As2Se3 [C2/m], -1% uniaxial strain along [010] / r2SCAN+D3(BJ) / volume 23.9 Å³ per atom; vs experimental value: unstrained As2Se3 (C2/m): volume = 23.13 Å³/atom (diffraction)
Co4CO [Fdd2, no. 43] / DFT-PBEsol / volume 9.7 Å³ per atom
Rh5VNb4 [P4/mmm, no. 123] / SevenNet-l3i5 (machine-learned potential) / volume 15.6 Å³ per atom
AlCu4Sc5 [P4/mmm, no. 123], +1.5% strain applied along the [100] axis / SG4 / volume 17.3 Å³ per atom
Cd5MgS6 [C222, no. 21] / BEEF-vdW / volume 26.0 Å³ per atom
Ca3Cd [Cmcm] / DFT-r2SCAN / volume 36.4 Å³ per atom
ZnHg5S2Te4 [P3m1, no. 156], +2% strain applied along the [1-100] axis / PET-OMat-S (machine-learned potential) / volume 32.5 Å³ per atom
Ce2CN2O2 [P-3m1, no. 164] / SevenNet-l3i5 (machine-learned potential) / volume 15.9 Å³ per atom
Ti2SiMoC4 [P3m1, no. 156], (0001)-plane biaxial strain: -2% / DFT-PBEsol / volume 11.8 Å³ per atom
In8CuBiNi2 [P422, no. 89] / optPBE-vdW / volume 22.8 Å³ per atom
ruthenium (Ru), +1.5% strain applied along the [11-20] axis / GFN1-xTB (tight binding) / volume 14.2 Å³ per atom; vs experimental value: unstrained Ru (P63/mmc): volume = 13.55 Å³/atom (diffraction)
Ni5Au [C2/m, no. 12], under 16 GPa pressure / EAM (force field) / volume 11.0 Å³ per atom
ZnBa3Se4 [R-3c, no. 167] / SG4 / volume 31.2 Å³ per atom
Re3Ge [Pm-3n] / DFT-PBEsol / volume 14.5 Å³ per atom
BiSc5 [Cmmm, no. 65] / DFT-r2SCAN / volume 24.2 Å³ per atom
MnCuO2 [P-1, no. 2], +0.5% strain applied along the [100] axis / PET-OMat-S (machine-learned potential) / volume 12.2 Å³ per atom; vs experimental value: unstrained MnCuO2 (C2/m): volume = 11.38 Å³/atom (diffraction)
TiIr2 [Cmmm] / HSEsol / volume 14.1 Å³ per atom
Ag2V [Immm, no. 71] / DFT-r2SCAN (remark: not the ground state; doubtful) / volume 15.7 Å³ per atom
Zn4Mg4S7Se [P3m1, no. 156], (10-10)-plane biaxial strain: +3% / DFT-HSE06 / volume 22.4 Å³ per atom
Zn6BeTe7 [R3, no. 146] / DFT-PBEsol / volume 26.9 Å³ per atom
NbHf2CrN4 [I-4m2, no. 119] / PET-OMat-S (machine-learned potential) / volume 11.0 Å³ per atom
AlAuSiSe4 [I-4, no. 82] / SCAN / volume 23.8 Å³ per atom
Al6N5As [R3, no. 146], (0001)-plane biaxial strain: -0.5% / DFT-HSE06 / volume 11.9 Å³ per atom
SnZnAu2Sr [F222, no. 22], ordered I-4m2 structure / PET-OMat-S (machine-learned potential) / volume 23.8 Å³ per atom
VNbO5 [Cc, no. 9], +3% strain applied along the [010] axis / PET-OMAD-S (machine-learned potential) / volume 11.3 Å³ per atom
dinickel silicide (Ni2Si) [Pnma, no. 62], -1% strain applied along the [010] axis / DFT-r2SCAN / volume 10.6 Å³ per atom; vs experimental value: unstrained Ni2Si (Pnma): volume = 10.92 Å³/atom (diffraction)
Mo2Hf3C2N3 [R3m, no. 160], under 7.5 GPa pressure / DFT-HSE06 / volume 11.1 Å³ per atom
GaCu2CoSc4 [R-3m, no. 166] / DFT-r2SCAN / volume 16.8 Å³ per atom
CuIr2Hf [P4/mmm, no. 123] / DFT-r2SCAN / volume 14.8 Å³ per atom
C6H12S2 [P-1] / r2SCAN+D3(BJ) / volume 9.9 Å³ per atom
InCuSbS4 [Imma, no. 74] / SevenNet-0 (machine-learned potential) / volume 22.0 Å³ per atom
Si4CGe3 [P3m1, no. 156] / DFT-HSE06 / volume 18.4 Å³ per atom